Simulation summary

Experimentally, GaMo2C (P63/mmc) has a density of 8.79 g/cm³ (theoretical density from lattice parameters) and a = 3.01, c = 13.18 Å (MAX phase). When MAX-phase GaMo2C is calculated with r2SCAN, the density is 8.582 g/cm³, the mean nearest-neighbour distance is 2.273 Å, the lattice constant a is 3.058 Å, the c-axis length is 13.08 Å and the min. NN distance for Mo is 2.114 Å.
In the lab, unstrained MgRbCl3 (P63/mmc) shows a volume of 25.54 Å³/atom (diffraction). We ran r2SCAN+D4 on cubic perovskite MgRbCl3 ((110) biaxial strain, ε = -1%) and found that its mean atomic volume is 24.5 Å³ per atom.
We ran PBEsol on Ca5AsP7 (space group Cm) (remark: doubtful) and found that its total (electronic + ionic) dielectric constant is 17.4.
We ran M11 on SiGeN2O (space group P1) (+0.75% biaxial strain in the (001) plane) and found that its calculated E_gap is 10.63 eV.